Within LDA (VWN), TiMn$_{2}$O$_{6}$ (space group P$\bar{3}$1m, #162) (remark: not the ground state) is found to have a net magnetic moment μ of 0.67 μB per atom.

Within AM05+SOC, LaCo2Al (space group R-3m) is found to have a net magnetic moment μ of 0.36 μB per atom.

MnGa2Se4 (space group I-42m) was studied in PBEsol, where its net magnetic moment μ equals 0.00 μB per atom.

L21 CrCo$_{2}$Al (biaxial ε$_{∥}$ = +1%, (001) plane) was studied in LDA, where its net magnetic moment μ equals 0.75 μB per atom. Experiment gives unstrained CrCo2Al (Fm-3m) a saturation moment per atom of 0.388 μB.

Within vdW-DF-cx+U, CoPtF6 (space group R-3) (at 3 GPa) is found to have a net magnetic moment μ of 0.37 μB per atom.

Within HISS, BaRhAsO$_{6}$ (space group P312, #149) (at the lattice parameters of BaRhSbO$_{6}$) is found to have a net magnetic moment μ of 0.22 μB per atom.

Fe$_{5}$Sn (space group Cmmm, #65) was studied in HSE06, where its net magnetic moment μ equals 2.42 μB per atom.

Co$_{4}$FeNi$_{3}$ (space group Im$\bar{3}$m, #229) was studied in PBEsol, where its net magnetic moment μ equals 1.39 μB per atom.

chromium(III) chloride (CrCl$_{3}$) (space group R$\bar{3}$c, #167) was studied in r²SCANh, where its net magnetic moment μ equals 0.00 μB per atom. In experiments on CrCl3 (rhombohedral low-temperature phase, R-3), the saturation moment per atom is 0.75 μB (in a saturating field, 2 K, magnetization).

TaMoCo6 (space group P-6m2) (on the lattice of TaMoRh6) was studied in AM05 (remark: doubtful), where its net magnetic moment μ equals 0.43 μB per atom.

Within HSE06, FeCu4S4 (space group I-42m) (at 3 GPa) is found to have a net magnetic moment μ of 0.44 μB per atom.

Within PBEsol+SOC, L12 CrPt$_{3}$ is found to have a net magnetic moment μ of 0.66 μB per atom. When it is measured, the net moment is 0.63 μB/atom (from the magnetisation, on an annealed alloy).